Simulation summary

DFT (PBE) predicts that tetragonal perovskite lead titanium oxide (-3.6% (110) biaxial strain, out-of-plane dimension fixed) has a calculated smallest direct gap of 2.782 eV.
HSE06@PBE gives hexagonal boron nitride [P6̄m2] (-3% strain applied along the [112̄0] axis) a calculated smallest direct gap of 5.889 eV. As measured, BN (hexagonal (layered), P63/mmc) has a smallest direct gap of 6.42 eV (film, 300 K, photocurrent excitation spectroscopy).
DFT (PBE) gives monoclinic SiGe₅N₈ [Pm] a calculated smallest direct gap of 2.268 eV.
DFT-LDA gives corundum-type indium sesquioxide [R3̄c] a calculated smallest direct gap of 1.147 eV. Experimentally, In2O3 (cubic, Ia-3) has a band gap of 2.8 eV.
HSE06@PBE predicts that orthorhombic In₂SeS [Pmn2₁] (+0.8% isotropic strain within the (001) plane) has a calculated smallest direct gap of 2.184 eV.
HSE06 hybrid DFT predicts that cubic cobalt aluminum oxide [Fd3̄m] (+3.6% isotropic strain within the (001) plane) has a calculated smallest direct gap of 5.182 eV and a largest spin moment on one atom of 2.522 μB. As measured, CoAl2O4 (Fd-3m) has a band gap of 3.9 eV (powder, nanostructure, diffuse reflectance). As measured, unstrained CoAl2O4 (spinel, Fd-3m) has an ordered moment of 2.4 μB (powder, for Co, 1.6 K, zero-field 59Co NMR with measured hyperfine coupling).
r2SCAN meta-GGA predicts that M'-lutetium orthotantalate (+2% strain applied along the [010] axis) has a calculated smallest direct gap of 4.905 eV.
GLLB-SC predicts that hexagonal cadmium(II) sulfide [P6₃mc] (+1.5% (101̄0) biaxial strain, out-of-plane dimension fixed) has a calculated smallest direct gap of 2.256 eV. In the lab, unstrained CdS (sphalerite, F-43m) shows a band gap of 2.42 eV (298 K).
HSE06 hybrid DFT gives 4H-GeC [P63mc] (-2% biaxial strain in the (0001) plane) a calculated smallest direct gap of 4.707 eV.
HSEsol gives orthorhombic GeSi₂O₆ [C222] (+1% strain applied along the [010] axis) a calculated smallest direct gap of 6.164 eV.
DFT-LDA predicts that zinc-blende GaN [F-43m] (-1.5% uniaxial strain along [111]) has a calculated smallest direct gap of 1.543 eV. In experiments on unstrained GaN (cubic, F-43m), the band gap is 3.23 eV (300 K).
DFT-LDA predicts that rhombohedral lithium aluminum disulfide [R3̄m] has a calculated smallest direct gap of 2.971 eV.
HSE06 hybrid DFT gives orthorhombic lead zirconate titanate 50/50 [Pmm2] (+1.2% isotropic strain within the (010) plane) a calculated smallest direct gap of 3.725 eV.
HSE06@PBE predicts that hexagonal SiSn [P6₃/mmc] has a calculated smallest direct gap of 0.816 eV.
HSE06@PBE gives tetragonal ZrSnSr₂S₂O₄ [I4/m] a calculated smallest direct gap of 4.628 eV.
HSE06@PBE predicts that monoclinic Sn₂Ge₂SeTe₃ [Cm] has a calculated smallest direct gap of 0.724 eV.
PW91 predicts that orthorhombic TaLiS₃ [Amm2] has a calculated smallest direct gap of 1.256 eV.
HSE06@PBE predicts that trigonal ZnCd₇S₈ [P3m1] has a calculated smallest direct gap of 2.182 eV.
DFT (PBEsol) gives monoclinic LuCsC₂O₆ [C2/c] (+1% strain applied along the [100] axis) a calculated smallest direct gap of 4.576 eV.
B3LYP gives half-Heusler BiCoZr (+1.5% axial strain along [110] at fixed cross-section) a calculated smallest direct gap of 2.805 eV.
PBE0@PBE gives Y2InGaO6 [R3] a calculated smallest direct gap of 5.344 eV.
DFT (PBE) predicts that orthorhombic zinc metasilicate [Ibam] (relaxed from Ibam) has a calculated smallest direct gap of 3.563 eV.
DFT (PBEsol) predicts that α-PbO2-type stannic oxide (-1.5% strain applied along the [100] axis) has a calculated smallest direct gap of 1.308 eV. In experiments on SnO2 (Pbcn), the band gap is 3.74 eV (film, optical transmission).
DFT (PBEsol) predicts that monoclinic H₂CdSnO₄ [Pm] has a calculated smallest direct gap of 1.077 eV.